Calculated properties

In₂Ga₂Al₃N₇ (Cm, monoclinic), neutral Al_In defect (site 1 of 2), supercell size: 28 atoms by DFT-HSE06 → calculated widest DOS gap near the Fermi level EF 2.900 eV, calculated energy separation between the highest filled and lowest empty states 2.900 eV
ZrSSe (Pmn2₁, orthorhombic) by rVV10 → calculated widest DOS gap near the Fermi level EF 0.648 eV, calculated energy separation between the highest filled and lowest empty states 0.648 eV [experimental value: ZrSSe (alloy, P-3m1): band gap = 1.32 eV (optical absorption)]
CsNaSe (P4/nmm), Hg substituting for Na, 1 in 8 by DFT-HSE06 → calculated widest DOS gap near the Fermi level EF 1.607 eV, calculated energy separation between the highest filled and lowest empty states 0.000 eV
Mg₃Cd₄S₆Se (Cm, monoclinic), Bi_S defect (site 2 of 6), substitution level 1/12 by r2SCANh → calculated widest DOS gap near the Fermi level EF 1.092 eV, calculated energy separation between the highest filled and lowest empty states 1.092 eV, net spin magnetic moment per cell 1 Bohr magnetons, largest local magnetic moment (spin contribution) 0.344 Bohr magnetons
RbK₂P (Fm-3m, cubic), S_P defect, substitution level 1/8 by rMS-RPBEl (remark: doubtful: the moment doesn't fit the electron count, so bands are partly filled on this k-mesh) → calculated widest DOS gap near the Fermi level EF 0.823 eV, calculated energy separation between the highest filled and lowest empty states 0.000 eV
β-TaNO (P21/c), Ge substituting for Ta, 1 in 8 by DFT-HSE06 (remark: doubtful) → calculated widest DOS gap near the Fermi level EF 1.796 eV [experimental value: undoped TaNO (P21/c): band gap = 2.5 eV (approximate value)]
LaInF₆ (Fm-3m, cubic) by DD-r2SCANH → calculated widest DOS gap near the Fermi level EF 11.99 eV, calculated energy separation between the highest filled and lowest empty states 11.99 eV
Ba₂TeS₄ (P2₁/m, monoclinic), Cl_S defect (site 1 of 3), substitution level 1/16 by DFT-HSE06 → calculated widest DOS gap near the Fermi level EF 1.664 eV, calculated energy separation between the highest filled and lowest empty states 0.133 eV, net spin magnetic moment per cell 1 Bohr magnetons, largest local magnetic moment (spin contribution) 0.082 Bohr magnetons
silver aluminum ditelluride (I-42d, tetragonal), P_Al defect, substitution level 1/8 by WC → calculated widest DOS gap near the Fermi level EF 0.904 eV, calculated energy separation between the highest filled and lowest empty states 0.904 eV [experimental value: undoped AgAlTe2 (chalcopyrite, I-42d): band gap = 2.27 eV (direct)]
HfNiGe (F-43m, cubic) by DFT-HSE06 → calculated widest DOS gap near the Fermi level EF 0.725 eV, calculated energy separation between the highest filled and lowest empty states 0.725 eV
Rb3RhF6 (P-1), Ti substituting for Rh, 1 in 4 by DFT-PBEsol (remark: doubtful) → calculated widest DOS gap near the Fermi level EF 0.788 eV
Sr2AlNbO6 (Fm-3m), Na substituting for Al, 1 in 4 by DFT-HSE06 → calculated widest DOS gap near the Fermi level EF 2.753 eV, calculated energy separation between the highest filled and lowest empty states 1.719 eV, net spin magnetic moment per cell 2 Bohr magnetons, largest local magnetic moment (spin contribution) 0.641 Bohr magnetons
hexagonal lanthanum tribromide, O_Br defect, doped with 8.33% oxygen by DD-RSH-CAM (remark: doubtful: the cells may differ in a second way, such as a distortion that only some of them made, so their differences needn't come from the stated change) → calculated widest DOS gap near the Fermi level EF 3.674 eV, calculated energy separation between the highest filled and lowest empty states 3.674 eV [experimental value: undoped LaBr3 (P63/m): band gap = 5.9 eV]
calcium titanate-type magnesium aluminium oxide, P_Mg defect, substitution level 1/10 by GW (G0W0 from r2SCAN) → calculated widest DOS gap near the Fermi level EF 3.857 eV, calculated energy separation between the highest filled and lowest empty states 3.857 eV
beta-gallium monotelluride, Ni_Ga defect, substitution level 1/16 by HSE06+D3(BJ) → calculated widest DOS gap near the Fermi level EF 0.355 eV, calculated energy separation between the highest filled and lowest empty states 0.000 eV [experimental value: GaTe (P63/mmc): smallest direct gap = 1.45 eV (film, optical transmission)]
KBPO₄F (Cc, monoclinic) by DFT-HSE06 → calculated widest DOS gap near the Fermi level EF 8.057 eV, calculated energy separation between the highest filled and lowest empty states 8.057 eV
K2Sn2S5 (C2/c), Se substituting for S (site 1 of 3), 1 in 20 by optPBE-vdW → calculated widest DOS gap near the Fermi level EF 1.470 eV, calculated energy separation between the highest filled and lowest empty states 1.470 eV [experimental value: undoped K2Sn2S5 (monoclinic, C2/c): band gap = 2.36 eV]
Mg₃Pb₅S₈ (Amm2, orthorhombic) by DFT (LDA) → calculated widest DOS gap near the Fermi level EF 0.881 eV, calculated energy separation between the highest filled and lowest empty states 0.881 eV
Sr₂MnZnO₂S₂ (Cm, monoclinic) by AK13 → calculated widest DOS gap near the Fermi level EF 2.996 eV, calculated energy separation between the highest filled and lowest empty states 2.996 eV
In₄Ga₄S₃Se₅ (P3m1, trigonal), neutral Vac_Ga defect (next to 1 In and 3 S), supercell size: 48 atoms by HSE06+D3(BJ) → calculated widest DOS gap near the Fermi level EF 0.406 eV, calculated energy separation between the highest filled and lowest empty states 0.000 eV
rock salt cadmium monosulfide (Fm-3m, cubic), Ca_Cd defect, substitution level 1/16 by GW (G0W0 from HSE06) (remark: doubtful) → calculated widest DOS gap near the Fermi level EF 1.218 eV, calculated energy separation between the highest filled and lowest empty states 1.218 eV [experimental value: undoped CdS (phase not stated): band gap = 2.4 eV (bulk crystal)]
fergusonite yttrium orthoniobate, Cu_Nb defect, substitution level 1/4 by DD-RSH-CAM → calculated widest DOS gap near the Fermi level EF 3.093 eV, calculated energy separation between the highest filled and lowest empty states 2.921 eV [experimental value: undoped YNbO4 (C2/c): band gap = 4.1 eV (powder, absorption edge and luminescence excitation)]
Li2InGaTe4 (I-4), neutral Li-on-In antisite, 40-atom cell by optB86b-vdW → calculated widest DOS gap near the Fermi level EF 1.568 eV, calculated energy separation between the highest filled and lowest empty states 0.000 eV
K₃WO₃F₃ (R3, rhombohedral), N_O defect, substitution level 1/9 by DFT-HSE06 → calculated widest DOS gap near the Fermi level EF 2.753 eV, calculated energy separation between the highest filled and lowest empty states 2.126 eV, net spin magnetic moment per cell 1 Bohr magnetons, largest local magnetic moment (spin contribution) 0.621 Bohr magnetons [experimental value: undoped K3WO3F3 (monoclinic, Cm): band gap = 4.3 eV (298 K)]